DFT results

Task: estimate the vdW-DF-cx result for LaIrSi$_{3}$ in I4mm.
Answer: density of states within about 0.2 eV of the Fermi level 0.325 states/eV per atom

Task: estimate the PBE+D3(BJ) result for Hf$_{2}$ZrSe$_{4}$Te$_{2}$ in C2/m ((100)-plane biaxial strain: +3%).
Answer: longest distance from Se to its first shell of neighbours 2.712 Å and strain normal to the (100) plane -1.212 %

Q: What does mBJ give for ordered Cd$_{0.5}$Zn$_{0.5}$Te in P3m1 ((0001) plane strained biaxially by +1.5%, remaining dimensions unchanged)?
A: The mean electron effective mass is 0.15 m_e.

Q: What does DFT (PBE) give for B20 cobalt monosilicide ((001) plane strained biaxially by +3%, remaining dimensions unchanged)?
A: The energy relative to the unstrained cell is 27.67 meV/atom and the mean in-plane stress, positive in tension is 12.64 GPa.

Q: What does LDA (VWN) give for a sheet of MoSe2?
A: The calculated band gap is 0.00 eV.

Q: What does RPBE give for a two-dimensional crystal of GaOCl (gallium oxychloride)?
A: The calculated smallest direct gap is 1.479 eV.

Task: estimate the rev-vdW-DF2 result for Co2PBr in P-6m2.
Answer: net magnetic moment 0.41 μB/atom

Q: What does PBE+D3(BJ) give for a sheet of SnGeSeTe (remark: doubtful)?
A: The electron affinity is 3.45 eV.

Task: estimate the DFT (PBEsol) result for TaNb$_{3}$AsP$_{3}$ in Cm ((001)-plane biaxial strain: +2%).
Answer: volume 16.3 Å³/atom

Q: What does DFT (PBEsol) give for CuAlCr$_{2}$Te$_{6}$ in R3?
A: The lattice constant a is 6.867 Å, the lattice constant c is 17.36 Å, the density is 6.749 g/cm³ and the mean distance to the nearest neighbour is 2.676 Å.

Q: What does DFT (PBE) give for a sheet of ZrMo2O8 (+0.5% biaxial strain in its plane)?
A: The calculated smallest direct gap is 3.309 eV.

Q: What does DFT (PBEsol) give for SbAuNAs in R3m (external pressure of 3 GPa)?
A: The density of states at the Fermi level is 0.321 states/eV per atom and the mean Fermi velocity is 4.943 10⁵ m/s.

Q: What does r2SCAN meta-GGA give for MoRu in P$\bar{6}$m2 (external pressure of 7.5 GPa)?
A: The lowest optical phonon at the zone centre (negative if imaginary) is 132.5 cm⁻¹.

Q: What does RPBE give for Na$_{3}$AgS$_{2}$ in Ibam ((001)-plane biaxial strain: +1%)?
A: The volume is 25.5 Å³/atom.
Measurements on unstrained Na3AgS2 (Ibam) find a volume of 23.06 Å³/atom (diffraction).

Q: What does GFN1-xTB (tight binding) give for WMoSe4 in P-6m2 (-0.75% biaxial strain in the (0001) plane) (remark: without LO-TO splitting)?
A: The highest zone-center phonon frequency is 308 cm-1.

Task: estimate the DFT (PBE) result for TaSi$_{7}$C$_{8}$ in P3m1.
Answer: formation energy -0.16 eV/atom

Q: What does DFT (PBE) give for MgCd$_{2}$Zn$_{2}$S$_{5}$ in R3m?
A: The formation energy is -0.85 eV/atom.

Task: estimate the DFT (PBE) result for kagome iron germanide.
Answer: net magnetic moment 0.69 μB/atom
Experimentally, FeGe (cubic B20, P213) has a saturation moment per atom of 0.5 μB.

Q: What does DFT (PBE) give for B2 TiCo in Pm-3m?
A: The volume is 13.3 Å³/atom.

Q: What does PBE+D3(BJ) give for SnMoS$_{4}$ in P$\bar{6}$m2 ((0001)-plane biaxial strain: +1%)?
A: The energy relative to the unstrained cell is 2.686 meV/atom and the mean in-plane stress, positive in tension is 2.287 GPa.

Task: estimate the SCAN result for CoTaS$_{4}$ in P$\bar{6}$m2 (external pressure of 0.5 GPa).
Answer: density of states within about 0.2 eV of the Fermi level 0.689 states/eV per atom

Task: estimate the DFT (PBE) result for BiTaO4 in Cmmm.
Answer: density 8.639 g/cm³, mean distance to the nearest neighbour 2.057 Å, lattice constant a 7.257 Å, lattice constant b 7.396 Å, lattice constant c 3.251 Å and mean distance from the Bi site to its 6 nearest neighbours 2.361 Å
As measured, BiTaO4 (phase not stated) has a density of 9.149 g/cm³ (from XRD lattice parameters).

Task: estimate the LAK result for Sr2FePtO6 in P4/mmm.
Answer: net magnetic moment 0.48 μB/atom

Q: What does DFT (PBEsol) give for zinc-blende ZnSe (remark: without LO-TO splitting)?
A: The highest zone-center phonon frequency is 210 cm-1.
In experiments on ZnSe (F-43m), the highest zone-centre phonon is 205 cm⁻¹ (zinc blende, powder, 300 K, Raman scattering).